NiAs-type BiPt by r²SCAN+rVV10 => share of sunlight that a flat surface absorbs 29 %
AuLi7N2 (Cmmm) by r²SCAN+rVV10, averaged at 300 K => mean hole mass 0.27 mₑ
monoclinic FeGe by DFT (r2SCAN) => density 7.52 g/cm³, energy above competing phases 79 meV/atom, cohesive energy 4.24 eV/atom, states at Fermi level 0.45 per eV per atom
ZrGa2 (Cmmm), compare: structure by DFT (LDA) => volume in LDA 16.82 Å³ per atom, formation energy in LDA -0.634 eV per atom [experiment: volume 17.69 Å³/atom (diffraction)]
La17Sc15O48 (P-1) by DFT (r2SCAN) => net moment 0.0 μB per atom
BiGaBa2 (Amm2) by DFT (r2SCAN) => energy of formation -0.8 eV per atom
ThK2Cs3P3 (C2/m), pair: Cs K by PET-MAD, in a cluster expansion on structures that the potential relaxed and DFT didn't => disordering temperature by a learned potential's cluster expansion 1670 K, share of antisites at 1000 K by a learned potential's cluster expansion 10.2 %, ordering energy by a learned potential's cluster expansion 56 meV per atom
silicane (SiH) (P-3m1) by DFT (r2SCAN) => volume 17 Å³ per atom [experiment: volume 17.15 Å³/atom (diffraction)]
AlZr4N5 (P3m1) by DFT (r2SCAN) => least plasma energy over polarisations 0.71 eV, share of sunlight that a flat surface absorbs 27 %, plasmonic quality −ε1/ε2 at 800 nm 0.33, reflectance at 800 nm 76 %, transmittance of daylight through a film 10 nm thick 64 %, contrast of the reflectance between polarisations at 800 nm 1 points
I2O5 (P2_1/c) by r²SCAN+rVV10 => volume 15 Å³ per atom
rock-salt CoO (Fm-3m) by r²SCAN+U => net moment 0.0 μB per atom
Os3ReNb4 (Im-3m) by PBE0 => computed band gap 0.0 eV
HoCu3Cl6 (R3) by DFT (r2SCAN) => largest longitudinal piezoelectric stress coefficient 0.21 C/m², largest transverse coefficient e31,f of a clamped film 0.34 C/m², largest harvesting figure e31,f²/ε 1.8 GPa, hydrostatic piezoelectric coefficient 11.4 pC/N, least principal strain coefficient in a field along the polar axis 0.4 pC/N
AgLi4I (R-3m) by optB86b-vdW => density 3.55 g/cm³, states at Fermi level 0.36 per eV per atom
Ca2AlNbO6 (P21/c) by at 0 K, the Pockels tensor => largest clamped Pockels coefficient r 0.00 pm/V, largest clamped n³r over the permittivity along the field 0.00 pm/V, clamped n³r in the best direction 0.0 pm/V
LuBO3 (Cmcm) by DFT (r2SCAN) => volume 12 Å³ per atom [experiment: LuBO3 (R-3c): volume 11.31 Å³/atom (diffraction)]
HgPbO3 (R-3c) by DFT (PBEsol) => volume 14 Å³ per atom
Tl2TeBr6 (P4/mnc) by derived from perturbation theory for the dielectric response (r²SCAN) => largest principal refractive index 2.27, mean Born charge of Tl 1.94 e
NiYbH3 (Pm-3m) by DFT (r2SCAN) => computed band gap 0.0 eV
Sn2Bi2Te5 (P-3m1) by optB86b-vdW => computed least direct gap 0.34 eV
BI3 (P6_3/m) by r²SCAN+rVV10 => energy of formation -0.1 eV per atom [experiment: formation enthalpy -37 kJ/mol]
NaSbSe2 (R-3m) by G0W0 with spin-orbit coupling => computed band gap 1.2 eV [experiment: NaSbSe2 (Fm-3m): band gap 1.3 eV (298 K, approximate)]
BaPr4Pt5 (Cmcm) by r²SCAN+rVV10 => highest plasma frequency of any direction 4.93 eV, difference between the highest and the lowest plasma frequency 3.02 eV
NbSr2TlO6 (P2_1/c) by DFT (r2SCAN) => mean electron mass 0.46 electron masses
CaSiN2 (Pna2_1), gap: HSE06, wavelength: 589, thickness: 500 by r²SCAN+rVV10 => computed Kane energy of the transition across the least direct gap 0.08 eV
Sn5Nb3Rb2I (P-6m2) by DFT (r2SCAN) => volume 36 Å³ per atom
KH2SI (Pmma) by r²SCAN+rVV10, averaged at 300 K => mean hole mass 1.88 mₑ
InOI (Pmmn) by r²SCAN, averaged at 300 K => mean hole mass 1.00 mₑ
Zn2SbBF4 (P212121) by G0W0 with the Bethe-Salpeter equation (from r²SCAN) => energy of the lowest direct exciton by G0W0 and the Bethe-Salpeter equation 3.91 eV, computed binding energy of the exciton that the optical gap counts 0.38 eV
Na3ScB2O6 (P-3m1) by DFT (r2SCAN) (remark: without LO-TO splitting) => top optical phonon 1255 cm⁻¹
Ru2CaAs2 (I4/mmm) by anisotropic Eliashberg theory in PBEsol => superconducting temperature by anisotropic Eliashberg theory 0.0 K
SnCd2SiAs4 (I-4), temperature: 300, grain: 50 by Boltzmann equation in PET-MAD (on a structure that the potential relaxed and DFT didn't) => mean lattice thermal conductivity at 300 K by the Boltzmann equation in a learned potential 6.70 W/(m K), lattice thermal conductivity in its best direction at 300 K by the Boltzmann equation in a learned potential 6.90 W/(m K), lattice thermal conductivity in its worst direction at 300 K by the Boltzmann equation in a learned potential 6.40 W/(m K), ratio of the best direction's lattice thermal conductivity to the worst's at 300 K by the Boltzmann equation in a learned potential 1.07, mean lattice thermal conductivity with one isotope of each element at 300 K by the Boltzmann equation in a learned potential 6.80 W/(m K), mean width of the phonons, as a share of their frequency, at 300 K by the Boltzmann equation in a learned potential 1.1 %